Crystal  Symmetry  Case  Method  Remark  Result  expt.
AlBiGaInSb4  #39  biaxially strained by -1% in the (100) plane  r²SCAN  -  distance from Ga to its farthest first-shell neighbor 2.699 Å; lattice strain perpendicular to the (100) planes 1.139 %  -
CrMo5N8W2  #6  -  PBEsol  -  length of lattice vector a 4.894 Å; cell length b 2.820 Å; c-axis lattice parameter 11.21 Å; ρ 10.85 g/cm3; average nearest-neighbor distance 2.124 Å; conventional-cell β 90.04 degrees  -
Co12NbTi3  #65  biaxially strained by -0.75% in the (010) plane  PET-OMat-S (machine-learned potential)  -  cell volume per atom 11 Å3/atom  -
In2WO6  P42/mnm  -2% biaxial strain in the (001) plane  PBE  -  E_strained − E_unstrained 9.165 meV per atom; avg. in-plane stress (+ = tension) -5.907 GPa  -
Lu2MgO4  #139  -  HSE06@PBE  -  calculated VBM–CBM gap 4.9 eV  -
NaLiClBr  R3m  -  GW (G0W0 from PBE)  -  calculated lowest direct band-gap energy E_dir 7.004 eV  -
CoNi4Si10  #166  under uniaxial strain of -0.75% in the [0001] direction  rev-vdW-DF2  -  calculated VBM–CBM gap 0.0 eV  -
monoclinic cobalt monogermanide  #12  biaxially strained by +3% in the (001) plane  PBEsol  -  density of states within about 0.2 eV of the Fermi energy 0.690 states/eV per atom  -
Ga4N3P  #215  under an applied pressure of 10 GPa  PBE  -  frequency of the lowest Γ-point optical mode (negative values denote imaginary frequencies) 146.2 cm-1  -
lithium aluminum tetrabromide  #115  -  PET-OMat-S+D3(BJ) (machine-learned potential)  without LO-TO splitting  maximum zone-center phonon frequency (no LO-TO splitting) 317 cm-1  -
cubic perovskite caesium tin bromide  -  -  HSE06@PBE  -  calculated VBM–CBM gap 0.7 eV  -
cubic lanthanum sesquioxide  -  biaxially strained by +2.4% in the (111) plane  HSE06@PBE  -  calculated VBM–CBM gap 5.1 eV  La2O3 (C-form, Ia-3): optical gap 5.6 eV (film, onset of strong absorption, UV absorption edge)
B7InN8  #44  -  PET-OMAD-S (machine-learned potential)  doubtful: it includes the strain energy of another functional's geometry  E_form -0.6 eV/atom  -
LiCH3Se3  Pna21  -  r2SCAN+D4  -  effective mass of electrons 4.46 m_0  -
β-Ag2Te  P21/c  +1.5% biaxial strain in the (001) plane  PET-OMat-S (machine-learned potential)  -  cell volume per atom 24 Å3/atom  unstrained Ag2Te (P21/c): volume 22.58 Å³/atom (295 K, diffraction)
Hf3La4O12  #148  -  MACE-MPA-0 (machine-learned potential)  without LO-TO splitting  maximum zone-center phonon frequency (no LO-TO splitting) 718 cm-1  -
BiMn5Ni2O12  Cm  -  PBE+U  -  length of lattice vector a 10.59 Å; cell length b 7.417 Å; c-axis lattice parameter 7.521 Å; conventional-cell β 134.6 degrees  -
B3InP4  #160  under an applied pressure of 3 GPa  PBE  -  cell volume per atom 14 Å3/atom  -
NbO4Ru  #65  shear strain of +2.25% between the [001] and [010] directions  AM05  -  total magnetic moment per atom 0.1 μ_B/atom  -
ordered Sn0.1Ge0.9  #44  +1.6% axial strain along [001] at fixed cross-section  LDA  -  density of states within about 0.2 eV of the Fermi energy 0.033 states/eV per atom; E_strained − E_unstrained 2.067 meV per atom; σ_uniaxial (tensile > 0) 1.707 GPa  -
Mg4O8SiZr  #12  -  SevenNet-l3i5 (machine-learned potential)  -  bulk elastic modulus 140 GPa  -
Ge2NiPt3Si2  #6  ε_biax = -4.5% in the (001) plane, all other strains zero  SevenNet-l3i5 (machine-learned potential)  -  E_strained − E_unstrained 73.18 meV per atom; avg. in-plane stress (+ = tension) -19.24 GPa  -
SnTiC2  R-3m  -  PBEsol  -  cell volume per atom 12 Å3/atom  -
InCl3  -  sheet, on the lattice of InBr3  BLYP  without LO-TO splitting  maximum zone-center phonon frequency (no LO-TO splitting) 248 cm-1  -